{"formula": "NiP4Rh3Ru4", "sg": "P-43m", "xc": "hybrid DFT (HSE06)", "remark": "doubtful", "DOS within ~0.4 eV of EF [states/eV per atom]": 0.469}
{"formula": "ordered Mg2Si0.5Ge0.5O4", "sg": "F-43m", "xc": "HLE16", "electron effective mass m* [m₀]": 0.45}
{"formula": "IrO4Ru", "sg": "Cmmm", "xc": "DFT (r2SCAN)", "DOS within ~0.4 eV of EF [states/eV per atom]": 0.455}
{"formula": "AuInLi2", "sg": "F-43m", "xc": "r²SCAN+rVV10", "atomic volume [A^3/atom]": 16.8, "experiment": "volume 16.90 Å³/atom (diffraction)"}
{"formula": "ScCu4Ga", "sg": "F-43m", "xc": "rev-vdW-DF2", "atomic volume [A^3/atom]": 13.8}
{"formula": "delafossite CoO2Pd", "xc": "r²SCAN+SOC", "DOS within ~0.2 eV of EF [states/eV per atom]": 0.123}
{"formula": "Al2Ba2Se5", "sg": "P-3m1", "xc": "optB88-vdW", "stiffness matrix element C33 [GPa]": 81.85, "stiffness matrix element C44 [GPa]": 26.60, "Poisson's ratio from the Hill-averaged bulk and shear moduli": 0.409}
{"formula": "CaScSeTe", "sg": "R3m", "xc": "DFT (r2SCAN)", "resistivity ρ at 300 K [μΩ-cm]": 44.5}